Q: What does HSE06@PBE give for 4H-carborundum ((0001) plane strained biaxially by -1%)?
A: The calculated direct band gap is 4.389 eV.
As measured, unstrained SiC (cubic, F-43m) has a smallest direct gap of 6.0 eV (300 K).

Task: estimate the r²SCAN0 result for aktashite (Cu$_6$Hg$_3$As$_4$S$_{12}$) (+3% axial strain along [0001] at fixed cross-section).
Answer: calculated direct band gap 2.034 eV

Q: What does DFT (PBEsol) give for rhombohedral Mg$_3$ScGaO$_6$ in R3m (shear strain of +0.75% between the [1$\bar{1}$00] and [0001] directions)?
A: The calculated direct band gap is 2.695 eV.

Task: estimate the PBEsol0 result for trigonal titanium(IV) oxide in P3$_1$21 (at the lattice parameters of SnO$_2$).
Answer: calculated direct band gap 6.092 eV
In the lab, unstrained TiO2 (anatase, I41/amd) shows a smallest direct gap of 3.5 eV.

Q: What does HSE06@PBE give for CuPt-ordered In$_{0.5}$Ga$_{0.5}$P in R3m ((0001) plane strained biaxially by -0.75%)?
A: The calculated direct band gap is 1.296 eV.
Experimentally, unstrained In0.5Ga0.5P (CuPt-ordered, R3m) has a band gap of 1.8 eV (298 K, spontaneously ordered sample, approximate value).

Task: estimate the r²SCAN+rVV10 result for tetragonal lanthanum orthoniobate in P$\bar{4}$m2.
Answer: calculated direct band gap 2.283 eV
As measured, LaNbO4 (monoclinic fergusonite, C2/c) has a band gap of 4.35 eV (powder, UV-vis diffuse reflectance).

Q: What does HSE06@PBE give for a 2D slab of platinum ditelluride (+4% in-plane biaxial strain)?
A: The calculated direct band gap is 0.955 eV.

Task: estimate the HSE06 hybrid DFT result for alpha-trizinc diphosphide in P4$_2$/nmc.
Answer: calculated direct band gap 1.165 eV
When it is measured, the band gap is 1.5 eV (tetragonal, direct).

Task: estimate the HSE06@PBE result for hexagonal ZrSiC$_2$ in P6$_3$mc (-3% (10$\bar{1}$0) biaxial strain, out-of-plane dimension fixed) (remark: doubtful: the k-points may have missed a band edge, or a crossing of bands).
Answer: calculated direct band gap 1.331 eV

Task: estimate the HSE06 hybrid DFT result for Pb3ZrTi2O9 in P4mm.
Answer: calculated direct band gap 3.339 eV

Task: estimate the PBE0 result for tetragonal ordered In$_{0.5}$Ga$_{0.5}$As in P$\bar{4}$m2 (at the lattice parameters of InGaP$_2$).
Answer: calculated direct band gap 1.845 eV
In the lab, unstrained In0.5Ga0.5As (alloy, F-43m) shows a band gap of 0.75 eV.

Task: estimate the DFT (PBEsol) result for trigonal ordered Ga$_{0.75}$Al$_{0.25}$As in P3m1 ((0001) plane strained biaxially by +1.5%).
Answer: calculated direct band gap 0.485 eV
In the lab, Ga0.75Al0.25As (alloy, F-43m) shows a band gap of 1.81 eV (film, 300 K, direct, reflectivity).

Q: What does PBE0@PBE give for Sr2PbHf3O9 in P4/mmm?
A: The calculated direct band gap is 5.296 eV.

Q: What does HSE06@PBE give for rhombohedral perovskite lanthanum aluminium oxide?
A: The calculated direct band gap is 5.879 eV.
Measurements on it find a band gap of 5.6 eV (single crystal, optical measurement).

Q: What does DFT (PBEsol) give for monoclinic Ge$_6$SeTe$_5$ in Cm?
A: The calculated direct band gap is 0.478 eV.

Task: estimate the PBE+D3(BJ) result for trigonal WSSe in P$\bar{3}$m1 (+2% axial strain along [11$\bar{2}$0] at fixed cross-section).
Answer: calculated direct band gap 1.595 eV
Measurements on WSSe (alloy, P63/mmc) find an optical gap of 1.77 eV (1 layer, micro-photoluminescence peak).